Calculated properties

1. chromium boride (CrB4) (Immm, orthorhombic): DFT-r2SCAN unit cell dimension a 2.849 Å, unit-cell parameter b 4.732 Å, c-axis lattice parameter 5.461 Å, volumetric mass density 4.297 g/cm3, mean nearest-neighbor separation 1.796 Å, minimum first-shell distance around B 1.724 Å; vs observed: a = 2.866, b = 4.744, c = 5.477 Å (diffraction, on the paper's own axes); CrB4 (Pnnm): density = 4.25 g/cm³ (theoretical density)
2. NbVO5 (Pmn21): DFT-r2SCAN unit cell dimension a 3.699 Å, unit-cell parameter b 4.029 Å, c-axis lattice parameter 12.32 Å, volumetric mass density 4.050 g/cm3, mean nearest-neighbor separation 1.760 Å, minimum first-shell distance around V 1.583 Å